Calculated properties

1. RhRu₃Ta₂B₄ (space group P1, #1): r²SCAN root-mean-square Fermi velocity 1.44 10⁵ m/s
2. CuBaP (space group P6₃/mmc, #194): r2SCAN+rVV10 density 5.58 g/cm³, energy above competing phases -57 meV/atom, cohesive energy 4.20 eV/atom, states at Fermi level 0.12 per eV per atom
3. AlO(OH) (aluminium oxide hydroxide) (space group Pmn2₁, #31): r²SCAN volume 7 Å³/atom; vs experiment: volume 7.05 Å³/atom (diffraction)
4. UNaTeO₆ (space group C2/m, #12): r²SCAN net magnetic moment 0.0 μB/atom